Task: estimate the HSE06 result for ordered Cd₀.₅Zn₀.₅GeAs₂ (No. 82).
Answer: formation energy -0.17 eV per atom

Q: What does PET-MAD, by classical dynamics give for YPt2B (P6222) (temperature: 1600)?
A: The mean linear thermal expansion from 300 K to 1600 K in dynamics under a universal potential is 10.7 10⁻⁶/K.

Task: estimate the PBE0 result for Ba₅(BO₃)₃I (No. 20).
Answer: volume 18.1 Å³ per atom

Q: What does r2SCAN give for a (100)-oriented surface of barium tantalum oxide (Ba₃Ta₄O₁₂) (No. 229)?
A: The surface energy is 1.15 J/m².

Task: estimate the r2SCAN result for Na2Se (P63/mmc).
Answer: shear modulus 10 GPa and Young's modulus 27 GPa

Q: What does HSE06 give for P₂TeSe₂ (No. 12)?
A: The computed band gap is 0.87 eV.

As measured, Mg2C3 (C2/m) has a bulk modulus of 103 GPa (powder, X-ray diffraction in a diamond anvil cell).
Task: estimate the r2SCAN result for magnesium carbide (Mg₂C₃) (No. 12).
Answer: bulk modulus 117 GPa

Task: estimate the r2SCAN result for thorium copper germanide (ThCu₂Ge₂) (No. 139).
Answer: formation energy -0.52 eV per atom

Q: What does r2SCAN give for Ni2O(PO4) (I41/amd)?
A: The volume is 10.3 Å³ per atom.

Q: What does r2SCAN give for a (112̄0)-oriented surface of intermetallic Cu₃In (No. 194)?
A: The work function is 4.33 eV.

Q: What does diffusion Monte Carlo on cohesion (with LDA's fixed nodes, against r2SCAN) give for B₈O (No. 8)?
A: The correction by diffusion Monte Carlo to the cohesive energy is -0.19 eV per atom.

Q: What does HSE06 give for ordered K₁.₅Na₀.₅RuO₄ (No. 164)?
A: The computed least direct gap is 2.62 eV.